Calculated properties

Experimentally, Ba(N3)2 (P21/m) has a bulk modulus of 42 GPa. At the r2SCAN meta-GGA level, Ba(N₃)₂ (barium azide) (space group P2₁/m) shows a compression modulus of 39 GPa.
According to r2SCAN meta-GGA, Ni₆ZnGa₈ (space group Pm3̄m) has a compression modulus of 153 GPa.
According to r2SCAN meta-GGA, Ga₂₇As₂₅N₂ (space group P1) has a compression modulus of 76 GPa.
According to r2SCAN meta-GGA, CaB₄ (calcium tetraboride) (space group P4/mbm) has a compression modulus of 149 GPa.
According to r2SCAN meta-GGA, AuCdSb (space group F4̄3m) has a compression modulus of 81 GPa.
At the r2SCAN meta-GGA level, AlAsO₃ (aluminum arsenite) (space group Pnma) shows a compression modulus of 168 GPa.
According to r2SCAN meta-GGA, Mg₂CdZn₂S₅ (space group Cm) has a compression modulus of 66 GPa.
According to r2SCAN meta-GGA, Ba₈PtO₂ (space group C2/m) has a compression modulus of 10 GPa.
Measurements on ZrMn2 (P63/mmc) find a bulk modulus of 150 GPa (powder, high-pressure X-ray diffraction). According to r2SCAN meta-GGA, ZrMn₂ (space group P6₃/mmc) has a compression modulus of 85 GPa.
According to r2SCAN meta-GGA, BaPt(AsO4)2 (space group C2/m) has a compression modulus of 65 GPa.
At the r²SCAN+rVV10 level, ScInTe3 (space group R3m) shows a compression modulus of 30 GPa.
At the r2SCAN meta-GGA level, Ag₂ZrSe₃ (space group C2/m) shows a compression modulus of 39 GPa.
At the r2SCAN meta-GGA level, Ni₂ZnGe₂ (space group P3̄m1) shows a compression modulus of 138 GPa.
At the r2SCAN meta-GGA level, GdNi₂Cd (space group Pmma) shows a compression modulus of 92 GPa.
At the DFT (PBEsol) level, MgAlSi (space group Pnma) shows a compression modulus of 71 GPa.
According to r2SCAN meta-GGA, Cu₈Ag (space group I4/mmm) has a compression modulus of 154 GPa.